First-principles data

barium gallium vanadium oxide (Ba₂GaVO₆) (Pmm2, orthorhombic) by DFT (PBE) → volume 13 Å³/atom
magnesium zinc oxide (MgZn₃O₄) (P3m1, trigonal), ε = +4.5% along [0001], all other strain components zero by DFT (PBEsol) (remark: doubtful) → static dielectric constant 10
barium titanium zirconium oxide (Ba₂TiZrO₆) (P4/mmm, tetragonal) by SevenNet-l3i5 (machine-learned potential) → volume 14 Å³/atom
α-Si₃N₄, +1% biaxial strain parallel to (0001) by DFT (PBEsol) → lattice constant a 7.867 Å, lattice constant c 5.620 Å, density 3.093 g/cm³, mean distance to the nearest neighbour 1.743 Å, shortest distance from Si to its first shell of neighbours 1.736 Å, longest distance from Si to its first shell of neighbours 1.762 Å; vs experiment: unstrained Si3N4 (α, P31c): a = 7.753, c = 5.618 Å (X-ray diffraction), density 3.2 g/cm³ (300 K)
tin magnesium zinc oxide (Sn₆MgZnO₈), nanosheet, +4% in-plane biaxial strain by r2SCAN meta-GGA (remark: doubtful) → electron affinity 2.2 eV
Ga2AlAs3 (P3m1), on the lattice of Ga2AlP3 by DFT (PBEsol) → calculated band gap 1.1 eV
Ag₂CO₃ (P6₃/mmc, hexagonal) by PBE+D3(BJ) → volume 14 Å³/atom; vs experiment: Ag2CO3 (P21/m): volume 12.57 Å³/atom (diffraction)
alpha-Sn by WC → volume 35 Å³/atom; vs experiment: volume 34.19 Å³/atom (diffraction)
yttrium gallium aluminum nitride (YGaAl₂N₄) (Pmmm, orthorhombic) by AM05 → mean electron effective mass 0.34 m_e
Ti₂SiGe (Pmmm, orthorhombic), -1% biaxial strain parallel to (001) by DFT (PBE) → density of states within about 0.2 eV of the Fermi level 0.590 states/eV per atom
lithium gallium molybdenum oxide (LiGaMo₂O₈) (P1̄, triclinic), -2.4% biaxial strain parallel to (010) by DFT (PBEsol) (remark: without LO-TO splitting) → highest zone-center phonon frequency 980 cm-1
zirconium titanium oxide (ZrTi₃O₈) (Cm, monoclinic), +1.6% biaxial strain parallel to (100) by HSEsol → calculated band gap 4.3 eV
paraelectric SnPSe₃, same cell size and shape as SnPS₃ by HSE06@PBE → calculated band gap 1.8 eV; vs experiment: unstrained SnPSe3 (P21/c): band gap 1.73 eV (single crystal)
VHfCN (R3m, rhombohedral) by SevenNet-l3i5 (machine-learned potential) → volume 10 Å³/atom
indium tantalum oxide (InTaO₄) (Cmmm, orthorhombic), -2% biaxial strain parallel to (100) by DFT (PBE) → longest distance from In to its first shell of neighbours 2.200 Å, strain normal to the (100) plane 0.788 %
ZrSiGe2 (P3m1) by DFT (PBE) → volume 25 Å³/atom